Within DFT-PBE, half-Heusler PtScSb is found to have a calculated maximum gap around the Fermi energy of 0.633 eV and a calculated HOMO-LUMO energy gap ΔEHL of 0.633 eV.
Experimentally, In0.5Ga0.5As (alloy) has a band gap of 0.8 eV (polycrystal, 100 K, direct, n = 5e16 to 2.5e18 cm-3, photoconductivity). A neutral In-on-Ga antisite defect in trigonal ordered In0.5Ga0.5As in P3m1 (calculated in a cell of 36 atoms) was studied in DFT-HSE06, where its calculated maximum gap around the Fermi energy equals 0.632 eV and its calculated HOMO-LUMO energy gap ΔEHL equals 0.632 eV.
As replacing N in cubic ordered Al0.75In0.25N in P-43m (1 out of 16) was studied in HSE06@PBE, where its calculated maximum gap around the Fermi energy equals 1.971 eV and its calculated HOMO-LUMO energy gap ΔEHL equals 1.971 eV.
Within HSE06@PBE, Te replacing Se in hexagonal ordered InSe0.5S0.5 in P-6m2 (1 out of 8) is found to have a calculated maximum gap around the Fermi energy of 1.175 eV and a calculated HOMO-LUMO energy gap ΔEHL of 1.175 eV.
MnS in R-3m was studied in DFT (LDA), where its calculated maximum gap around the Fermi energy equals 0.523 eV and its calculated HOMO-LUMO energy gap ΔEHL equals 0.523 eV.
Al replacing Ga in trigonal scandium indium gallium oxide ScInGa2O6 in P-3m1 (1 out of 6) was studied in DFT-PBEsol, where its calculated maximum gap around the Fermi energy equals 2.218 eV and its calculated HOMO-LUMO energy gap ΔEHL equals 2.218 eV.
Experiment gives SnS2 (P-3m1) a band gap of 2.1 eV (berndtite). Within HSE06@PBE, 2H-SnS2 in P-3m1 is found to have a calculated maximum gap around the Fermi energy of 2.152 eV and a calculated HOMO-LUMO energy gap ΔEHL of 2.152 eV.
Within DFT-HSE06, a neutral Si-site vacancy (site 3 of 3) in monoclinic ordered Ge1.5Si1.5N4 in Pm (calculated in a cell of 28 atoms) (remark: doubtful) is found to have a calculated maximum gap around the Fermi energy of 2.142 eV, a calculated HOMO-LUMO energy gap ΔEHL of 0.000 eV, a total spin magnetic moment of the cell of 2 μ_B and a highest spin moment of any atom of 0.689 μ_B.
Al replacing Sn in rhombohedral SnSb2Se2Te2 in R3m (1 out of 4) was studied in DFT (LDA), where its calculated maximum gap around the Fermi energy equals 0.237 eV and its calculated HOMO-LUMO energy gap ΔEHL equals 0.000 eV.
Within DFT-HSE06, Ti replacing Sc (site 3 of 3) in monoclinic ordered Sc0.5Al0.5N in Cm (1 out of 6) is found to have a calculated maximum gap around the Fermi energy of 2.668 eV, a calculated HOMO-LUMO energy gap ΔEHL of 1.518 eV, a total spin magnetic moment of the cell of 1 μ_B and a highest spin moment of any atom of 0.708 μ_B.
Within PBE0, Y substituting for Zr (site 2 of 2) in HfZr3O8 in I-42m (16.7% Y) (remark: doubtful: the moment doesn't fit the electron count, so bands are partly filled on this k-mesh) is found to have a calculated maximum gap around the Fermi energy of 5.431 eV, a calculated HOMO-LUMO energy gap ΔEHL of 0.000 eV, a total spin magnetic moment of the cell of 0.749 μ_B and a highest spin moment of any atom of 0.103 μ_B.
N substituting for C (site 7 of 8) in SnSi7C8 in R3m (12.5% N) was studied in SCAN, where its calculated maximum gap around the Fermi energy equals 0.614 eV and its calculated HOMO-LUMO energy gap ΔEHL equals 0.000 eV.
Within PBE0@PBE, a neutral O-site vacancy (site 2 of 4) in monoclinic ordered Ge0.25Si0.75O2 in C2 (calculated in a cell of 24 atoms) is found to have a calculated maximum gap around the Fermi energy of 7.745 eV and a calculated HOMO-LUMO energy gap ΔEHL of 7.745 eV.
Within optB86b-vdW, a neutral Hf-site vacancy in tetragonal ordered Hf0.5Zr0.5O2 in P-4m2 (+2.4% biaxial strain in the (001) plane, 48-atom supercell) is found to have a calculated maximum gap around the Fermi energy of 3.491 eV and a calculated HOMO-LUMO energy gap ΔEHL of 0.132 eV.
A neutral Se-site vacancy (site 4 of 7) in trigonal ordered GaSe0.875S0.125 in P3m1 (calculated in a cell of 48 atoms) was studied in HSE06@PBE, where its calculated maximum gap around the Fermi energy equals 0.872 eV and its calculated HOMO-LUMO energy gap ΔEHL equals 0.872 eV.
Ga replacing C in dolomite (MgCaC2O6) (1 out of 8) was studied in vdW-DF-C09, where its calculated maximum gap around the Fermi energy equals 4.607 eV and its calculated HOMO-LUMO energy gap ΔEHL equals 0.000 eV.
A neutral Ga-on-Al antisite defect (site 2 of 2) in rhombohedral indium gallium aluminum oxide InGaAl2O6 in R3 (calculated in a cell of 40 atoms) was studied in HSE06@PBE, where its calculated maximum gap around the Fermi energy equals 4.529 eV and its calculated HOMO-LUMO energy gap ΔEHL equals 4.529 eV.
A neutral N-site vacancy (next to 2 In and 2 Sc) in tetragonal indium scandium aluminum nitride InSc2AlN4 in P-4m2 (calculated in a cell of 32 atoms) was studied in WC (remark: doubtful), where its calculated maximum gap around the Fermi energy equals 0.895 eV.
Experiment gives undoped TiBaO3 (P4mm) a band gap of 3.05 eV (approximate value). Within DFT-PBE, a neutral Ba-site vacancy in rhombohedral TiBaO3 (calculated in a cell of 35 atoms) (remark: doubtful: the moment doesn't fit the electron count, so bands are partly filled on this k-mesh) is found to have a calculated maximum gap around the Fermi energy of 2.239 eV and a calculated HOMO-LUMO energy gap ΔEHL of 0.000 eV.
Within PBE0@PBE, O substituting for F in H4AsF in P63mc (1 in 6) (remark: doubtful) is found to have a calculated maximum gap around the Fermi energy of 3.566 eV.
Within HSE06@PBE, S substituting for N (next to 1 Ge and 2 Si) in GeSiN2O in P21 (12.5% S) is found to have a calculated maximum gap around the Fermi energy of 1.983 eV, a calculated HOMO-LUMO energy gap ΔEHL of 1.259 eV, a total spin magnetic moment of the cell of 1 μ_B and a highest spin moment of any atom of 0.193 μ_B.
Hf replacing Ta in tetragonal B2TaNbO8 in I-4m2 (1 out of 4) was studied in DFT-PBE, where its calculated maximum gap around the Fermi energy equals 2.942 eV and its calculated HOMO-LUMO energy gap ΔEHL equals 0.000 eV.
Within DFT-r2SCAN, tetragonal In2Sc2Y4SN7 in I4mm (intermediate pair configuration) is found to have a calculated maximum gap around the Fermi energy of 0.636 eV and a calculated HOMO-LUMO energy gap ΔEHL of 0.000 eV.
As measured, TiO2 (P42/mnm) has a band gap of 3.1 eV (rutile, bulk). Within HSEsol, rutile TiO2 is found to have a calculated maximum gap around the Fermi energy of 3.391 eV and a calculated HOMO-LUMO energy gap ΔEHL of 3.391 eV.
A neutral Sc-on-In antisite defect in monoclinic ordered Sc0.5In0.5N in C2/m (calculated in a cell of 32 atoms) was studied in DFT-HSE06, where its calculated maximum gap around the Fermi energy equals 2.597 eV and its calculated HOMO-LUMO energy gap ΔEHL equals 2.597 eV.
Within DFT-HSE06, a neutral O-site vacancy (site 3 of 4) in monoclinic ordered Ge0.75Si0.25O2 in C2 (calculated in a cell of 24 atoms) is found to have a calculated maximum gap around the Fermi energy of 5.634 eV and a calculated HOMO-LUMO energy gap ΔEHL of 5.634 eV.
Al2AsP in P-4m2 was studied in DFT-PBE, where its calculated maximum gap around the Fermi energy equals 1.233 eV and its calculated HOMO-LUMO energy gap ΔEHL equals 1.233 eV.
When Mg0.5Zn0.5O (alloy) is measured, the band gap is 4.5 eV (film, metastable solid solution). MgZnO2 in R3m was studied in HSE06@PBE, where its calculated maximum gap around the Fermi energy equals 3.481 eV and its calculated HOMO-LUMO energy gap ΔEHL equals 3.481 eV.
Within rVV10, Br replacing S in orthorhombic ordered SnS0.5Se0.5 in Pmn2_1 (1 out of 8) is found to have a calculated maximum gap around the Fermi energy of 0.564 eV and a calculated HOMO-LUMO energy gap ΔEHL of 0.000 eV.
Within DFT-HSE06, Al replacing Si in rhombohedral SnMg2SiO6 in R3 (1 out of 7) is found to have a calculated maximum gap around the Fermi energy of 5.019 eV, a calculated HOMO-LUMO energy gap ΔEHL of 0.382 eV, a total spin magnetic moment of the cell of 1 μ_B and a highest spin moment of any atom of 0.089 μ_B.
A neutral Pt-site vacancy (4-fold site) in orthorhombic platinum zinc oxide Pt3ZnO6 in Cmmm (calculated in a cell of 30 atoms) was studied in DFT-PBEsol, where its calculated maximum gap around the Fermi energy equals 1.052 eV and its calculated HOMO-LUMO energy gap ΔEHL equals 0.000 eV.
When W0.5Mo0.5Se2 (monolayer, P63/mmc) is measured, the optical gap is 1.65 eV (monolayer, 12 K, photoluminescence). A neutral Se-site vacancy (next to 1 Mo and 2 W) in orthorhombic ordered W0.5Mo0.5Se2 in Pmma (calculated in a cell of 24 atoms) was studied in GFN1-xTB (tight binding), where its calculated maximum gap around the Fermi energy equals 0.394 eV and its calculated HOMO-LUMO energy gap ΔEHL equals 0.394 eV.